Calculated properties

Formula & Symmetry & System & experiment & Theory & Remark & Result \\
\hline
Au₃CuSn₄(100) slab & C2/m & 11.0 Å film & - & PET-OMAD-S (machine-learned potential) & - & surface energy per unit area 1.0 J m-2 \\
AuCuSn2 & Imm2 & (010) surface, 15.7 Å film & - & DFT (PBE) & - & density of electronic states g(E) within roughly 0.2 eV on either side of the Fermi level 0.469 states/eV per atom \\
TiAl(112̄0) slab & P6̄m2 & 7.1 Å film & - & MEAM (force field) & - & surface energy per unit area 1.8 J m-2 \\
HfSiSn₂O₈ & Immm & - & - & DFT (PBE) & - & crystal density 6.880 g cm⁻³; average nearest-neighbour interatomic distance 1.928 Å; lattice parameter a 6.206 Å; b-axis lattice constant 6.617 Å; lattice parameter c 6.724 Å; mean Hf–neighbor distance (6 nearest neighbors) 2.082 Å \\
SrBe₃O₄ & P6̄2c & potassium dopant on a strontium site, 1 in 6 & - & PET-OMat-S+D3(BJ) (machine-learned potential) & - & substitution energy 3.5 eV \\
Ga₂AlN₃ & I4̄m2 & - & - & DFT (PBEsol) & - & mean clamped-ion dielectric constant 5.453; polarization-averaged long-wavelength refractive index 2.335; optical birefringence (extraordinary minus ordinary) -0.005 \\
In₆Te₃Se₂S & Cm & - & - & PBE+D3(BJ) & - & directionally averaged hole effective mass (harmonic mean) 0.258 m0; energy relative to the composition-weighted average of In₆Se₅S and In₆Te₅S in their Cm forms 9.087 meV per atom \\
TiWAl₆ & P4/mmm & - & - & DFT (PBE) & - & density of electronic states g(E) within roughly 0.4 eV on either side of the Fermi level 0.355 states/eV per atom \\
In₂TeSe & - & 2D sheet & - & HSE06@PBE & doubtful & ionisation energy 5.8 eV \\
Ge₃SiO₈ & P2/m & - & - & DFT (PBEsol) & - & calculated widest DOS gap near the Fermi level EF 2.339 eV; calculated ε(lowest unoccupied) − ε(highest occupied) 2.339 eV \\
RhCo & R-3m & (11-20) surface, 7.8 Å film & - & optB86b-vdW & - & WF 4.6 eV \\
Au3AlGa2Te6 & Cm & - & - & DFT (PBE) & doubtful: it includes the strain energy of another functional's geometry & energy relative to the composition-weighted average of AuGaTe₂ and AuAlTe₂ in their R3m forms -2.220 meV per atom \\
BiGaCS & R3m & 2D sheet, 1 layer & - & PBE+D3(BJ) & - & average nearest-neighbour interatomic distance 2.140 Å; separation of the outermost nuclei along the surface normal 4.072 Å; lattice parameter a 3.591 Å \\
In3P2As & I4/mmm & - & - & DFT (PBEsol) & - & elastic stiffness c33 170.4 GPa; elastic stiffness c44 24.31 GPa; VRH Poisson's ratio 0.301; vL (polycrystal) 4.540 km s⁻¹; polycrystalline shear wave velocity 2.421 km s⁻¹; Debye temperature from elastic constants 291.8 K \\
MgCd3Te4 & P3m1 & neutral Te vacancy (site 1 of 4), 32-atom cell, from the pure elements & - & PBE+D3 & doubtful: it includes the strain energy of another functional's geometry & defect formation energy 2.8 eV \\
RuNiSi₄ & P4/mmm & - & - & RPBE & - & density of electronic states g(E) within roughly 0.4 eV on either side of the Fermi level 0.358 states/eV per atom \\
ZrSnS₄ & P2/m & 2D sheet, 5 layers & - & r2SCAN+rVV10 & - & cleavage energy Ecl 0.3 J m-2 \\
Hf3Se5S & P31m & - & - & revPBE & doubtful: it includes the strain energy of another functional's geometry & energy relative to the composition-weighted average of HfSe₂ and HfS₂ in their P3̄m1 forms -0.372 meV per atom \\
ZnGePAs & R3m & (11-20) surface, 4.0 Å film & - & DFT (PBE) & - & conduction band minimum below the vacuum level 4.4 eV \\
TiZrC₂(110) slab & P4/mmm & 6.8 Å film & - & PET-OMAD-S (machine-learned potential) & - & surface energy per unit area 1.7 J m-2 \\
MgAl₂H₈ & P3̄m1 & 2D sheet, 1 layer & - & SCAN & doubtful: it includes the strain energy of another functional's geometry & formation energy -0.1 eV/atom \\
Au₉Cd₃Sn₂Pb & R3 & - & - & revPBE & - & cell volume per atom 23 Å³ per atom \\
3C-SiC(110) slab & F4̄3m & 9.2 Å film, hydrogen-capped & bulk SiC (3C, F-43m): band gap = 2.36 eV (298 K) & PBE0@PBE & - & calculated E_gap 3.6 eV \\
InGa₅Al₂Se₈ & P3m1 & - & - & SevenNet-l3i5+D3(BJ) (machine-learned potential) & - & K0 31 GPa \\
NaZnSb(100) slab & P4/nmm & 4.4 Å film & - & r2SCAN meta-GGA & - & average nearest-neighbour interatomic distance 2.761 Å; vertical distance between the film's topmost and bottommost nuclei 2.291 Å; minimum distance between any two atoms 2.638 Å \\
Al₅P₃As₂(100) slab & Imm2 & 5.9 Å film & - & HSEsol & - & ionisation energy 6.0 eV \\
InGaS₂ & R3m & 2D sheet, 1 layer & - & DFT-LDA & doubtful & conduction band minimum below the vacuum level 4.9 eV \\
WMoGe₂Si₂(110) slab & P4mm & 9.3 Å film & - & DFT (PBEsol) & doubtful & density of electronic states g(E) within roughly 0.2 eV on either side of the Fermi level 0.562 states/eV per atom \\
ScGa₂AlO₆ & R3 & neutral gallium monovacancy (site 1 of 2), 40-atom cell, from the pure elements & - & DFT (PBE) & - & defect formation energy 8.2 eV \\
H-LaBO3 & P21/m & (010) surface, 10.3 Å film & - & PW91 & - & ionisation energy 6.5 eV \\
SnPbSeTe(100) slab & P4/nmm & 6.6 Å film & - & LAK & - & conduction band minimum below the vacuum level 3.9 eV \\
K(111) slab & Im3̄m & 7.5 Å film & K (Im-3m): work function = 2.3 eV & DFT (PBE) & - & WF 2.2 eV \\